DFT results

Nb$_{3}$B$_{4}$ [Immm] (pH: 0) was studied in a Pourbaix diagram (r²SCAN, with tabulated energies of ions and oxides), where its driving force to decompose in water at pH 0 and 0.3 V equals 3.33 eV per atom, its share of its atoms other than O and H that dissolve or leave as gas at pH 0 and 0.3 V equals 57 % and its volume of the solids with oxygen that it turns into at pH 0 and 0.3 V, over its own equals 1.7. Within a Pourbaix diagram (r²SCAN, with tabulated energies of ions and oxides), FeCo10B3 [Fm-3m] (pH: 0) is found to have a driving force to decompose in water at pH 0 and 0.3 V of 1.98 eV per atom, a share of its atoms other than O and H that dissolve or leave as gas at pH 0 and 0.3 V of 100 % and a volume of the solids with oxygen that it turns into at pH 0 and 0.3 V, over its own of 0.0.